InF3 (R-3c), on the lattice of IrF3
functional: PBEsol
computed Eg: 4.39 eV

In6AuAgTi8 (I4/mmm)
functional: MACE-MPA-0 (machine-learned potential)
elastic constant C44: 75.24 GPa
Poisson's ratio from the Hill-averaged bulk and shear moduli: 0.295
longitudinal sound speed in the polycrystalline material: 4.578 km/s
speed of sound (shear waves, polycrystal): 2.470 km/s
elastic Debye temperature θD: 309.8 K

CrC (Fm-3m), -2% biaxial strain in the (001) plane
functional: PBEsol
remark: without LO-TO splitting
highest phonon wavenumber at q = 0 (without LO–TO splitting): 552 cm⁻¹

Ni2Mo (P6/mmm)
functional: EAM (force field)
bulk modulus K: 130 GPa

CdSrPBr (R3m)
functional: DSH
computed Eg: 2.32 eV

Be2Si2NAs3 (C2)
functional: HSE06
lowest photon energy hν with α ≥ 10 μm⁻¹: 2.982 eV
reflectance (589 nm): 28.33 %
589 nm refractive index: 3.276
extinction coefficient κ (λ = 589 nm): 0.033
193 nm refractive index: 2.425
extinction coefficient κ (λ = 193 nm): 2.611

Hf2TeSeH2Br2 (Pm)
functional: rev-vdW-DF2
heat of formation: -1.12 eV atom⁻¹

Au3Ti (Pmmn)
functional: MACE-MPA-0 (machine-learned potential)
Hill shear modulus: 45.12 GPa
Young's modulus (Voigt–Reuss–Hill average): 122.8 GPa
Poisson's ratio from the Hill-averaged bulk and shear moduli: 0.361
longitudinal sound speed in the polycrystalline material: 3.678 km/s
speed of sound (shear waves, polycrystal): 1.716 km/s
elastic Debye temperature θD: 222.4 K

Hg3Cu7 (C2/m)
functional: SOGGA11
D(E) averaged from about 0.2 eV below to about 0.2 eV above EF: 0.290 states/eV per atom

MoWNbTa (P-43m)
functional: HSE06
D(E) averaged from about 0.4 eV below to about 0.4 eV above EF: 0.631 states/eV per atom

AlCoTa (P-62m)
functional: r2SCAN
D(E) averaged from about 0.2 eV below to about 0.2 eV above EF: 0.431 states/eV per atom

TiIn2Se3 (P21/m)
functional: TPSS
remark: doubtful: it includes the strain energy of another functional's geometry
heat of formation: -0.72 eV atom⁻¹

PdTiTe4 (Cm)
functional: r2SCAN+rVV10
average distance from the Ti site to its 6 nearest neighbors: 2.755 Å

Al2Au2Cd2Sr (R-3m)
functional: WC
D(E) averaged from about 0.2 eV below to about 0.2 eV above EF: 0.407 states/eV per atom

Pd5MnCd4 (P4/mmm)
functional: MS-B86bl
remark: not the ground state
magnetization M: 0.45 μB per atom

Cd2SnPb2Se5 (I4mm)
functional: PBEsol
D(E) averaged from about 0.2 eV below to about 0.2 eV above EF: 0.149 states/eV per atom

GaAgS2 (P3m1), -3% uniaxial strain along [11-20]
functional: HSE06
cell length a: 3.761 Å
length of lattice vector c: 6.810 Å
calculated density: 5.098 g/cm3
mean NN distance: 2.397 Å
shortest bond length from Ag to its first coordination sphere: 2.445 Å
longest center-to-vertex distance in the Ag coordination polyhedron: 2.759 Å
measured: unstrained GaAgS2 (I-42d): density = 4.58 g/cm³

Mg2As2O7 (P-1)
functional: PBEsol
remark: doubtful
direction-averaged hole mass mh (harmonic mean): 4.070 m₀

Pb6S2SeTe3 (C2/m), +1.5% biaxial strain in the (001) plane
functional: r2SCAN
lowest photon energy hν with α ≥ 10 μm⁻¹: 1.633 eV
reflectance (589 nm): 56.11 %
extinction coefficient κ (λ = 589 nm): 2.021
193 nm refractive index: 0.877
extinction coefficient κ (λ = 193 nm): 1.322

Ta3Zr2Fe2 (C2/m), +1.2% biaxial strain in the (001) plane
functional: HSE06
volume: 17.6 Å³/atom

Ca4MgSe5 (R-3m)
functional: LDA
remark: doubtful: it includes the strain energy of another functional's geometry
heat of formation: -2.00 eV atom⁻¹

PdTe5 (C2/m), +1% biaxial strain in the (001) plane
functional: PBEsol+SOC
D(E) averaged from about 0.2 eV below to about 0.2 eV above EF: 0.197 states/eV per atom

NaNCO (R3m)
functional: OFR2
direction-averaged hole mass mh (harmonic mean): 2.296 m₀

SnHf3 (Cmcm)
functional: r2SCAN
D(E) averaged from about 0.2 eV below to about 0.2 eV above EF: 0.680 states/eV per atom

Pb2SrBaSe4 (P2/m)
functional: r2SCAN
Hill shear modulus: 25.89 GPa
Young's modulus (Voigt–Reuss–Hill average): 65.44 GPa
Poisson's ratio from the Hill-averaged bulk and shear moduli: 0.264
longitudinal sound speed in the polycrystalline material: 3.594 km/s
speed of sound (shear waves, polycrystal): 2.036 km/s

Al8Ga4PtPdLa2 (I4/mmm)
functional: PET-OMat-S (machine-learned potential)
elastic constant C44: 51.27 GPa
Poisson's ratio from the Hill-averaged bulk and shear moduli: 0.286
longitudinal sound speed in the polycrystalline material: 4.942 km/s
speed of sound (shear waves, polycrystal): 2.704 km/s
elastic Debye temperature θD: 334.5 K

Sn2ZrSe6 (P-3m1)
functional: rev-vdW-DF2
heat of formation: -0.68 eV atom⁻¹

MnI3 (P63/mcm), spins up-down-up-down
functional: rev-vdW-DF2+SOC
maximum local spin moment: 3.691 μ_B
max. abs. orbital moment on a single atom: 0.110 μ_B
energy relative to the solution from a ferromagnetic initial guess: -5.367 meV per Mn atom

Ge2H12B2N2 (P21/c)
functional: HSE06
computed Eg: 5.10 eV

NiRh4Mo3 (Cmm2)
functional: PET-OMat-S (machine-learned potential)
remark: without LO-TO splitting
highest phonon wavenumber at q = 0 (without LO–TO splitting): 212 cm⁻¹

SrBaGe2Se4 (P2/m)
functional: r2SCAN
remark: doubtful
direction-averaged hole mass mh (harmonic mean): 0.598 m₀

C5H16N2O10P2 (P-1)
functional: rVV10
volume: 8.7 Å³/atom
measured: volume = 8.76 Å³/atom (193 K, diffraction)